We ran MACE-MPA-0 (machine-learned potential) on MgCdZnSe3 [P63mc] and found that its average volume per atom is 27.1 Å³ per atom. We ran HISS on Sr$_2$Sc$_2$Bi$_2$S(100) surface [I4/mmm] (4.9 Å thick film) (remark: doubtful: it includes the strain energy of another functional's geometry) and found that its surface energy γ is 0.57 J/m². We ran PET-OMat-S (machine-learned potential) on BaPdCuGa2 [P4/nmm] and found that its heat of formation is -0.44 eV per atom. When the (0001) surface plane of Co (cobalt) [P6/mmm] (6.4 Å thick film) is calculated with optPBE-vdW, the WF is 4.99 eV. Experiment gives Co (hcp, P63/mmc) a work function of 5.1 eV ((0001) face, 300 K, photoemission). When the (110) surface of Ti2Fe [I4/mmm] (12.5 Å film) is calculated with PBEsol, the D(E) averaged from about 0.2 eV below to about 0.2 eV above E$_F$ is 0.939 states/eV per atom. We ran r²SCAN on VFeSb(11$\bar{2}$0) surface [P6$_3$/mmc] (6.5 Å thick film) (remark: doubtful) and found that its surface energy γ is 0.81 J/m². We ran BEEF-vdW on the (110) surface of MgCu2SiS2Se2 [Fmm2] (11.0 Å film) and found that its conduction band minimum below the vacuum level is 4.59 eV. When Ag$_2$PdO$_2$(110) surface [C2/m] (5.6 Å thick film) is calculated with HSE06, the calculated direct gap E$_g$,dir is 1.127 eV.